Calculated properties

Formula & Symmetry & lab value & Method & Isotropic modulus of rigidity [GPa] & E$_{iso}$ [GPa] & Polycrystalline Poisson's ratio ν & Second-order elastic constant C$_{11}$ [GPa] & Second-order elastic constant C$_{12}$ [GPa] & Second-order elastic constant C$_{13}$ [GPa] \\
\hline
rock-salt rubidium chloride & Fm-3m & shear modulus 7.63 GPa, Young's modulus 19 GPa (polycrystal, 298 K), Poisson's ratio 0.3 (polycrystal, 298 K), C11 36.4 GPa (295 K), C12 6.12 GPa (cubic, single crystal, 300 K) & LAK & 9.53 & 24.8 & 0.301 & 51.2 & 5.6 & 5.6 \\
TlCl (thallous chloride) & Pm-3m & shear modulus 9.3 GPa, Young's modulus 25 GPa, Poisson's ratio 0.324 (CsCl type, 298 K, Hill average from single-crystal constants, ultrasonic pulse), C11 40.1 GPa (single crystal), C12 15.5 GPa (single crystal) & vdW-DF-cx & 12.8 & 33.4 & 0.309 & 47.7 & 20.0 & 20.0 \\
pyrochlore ytterbium dititanate & - & - & r2SCAN & 110 & 280 & 0.270 & 366 & 122 & 122 \\
Mo$_2$BC (molybdenum boron carbide) & Cmcm & Young's modulus 460 GPa (orthorhombic) & r2SCAN+rVV10 & 199 & 500 & 0.254 & 566 & 215 & 225 \\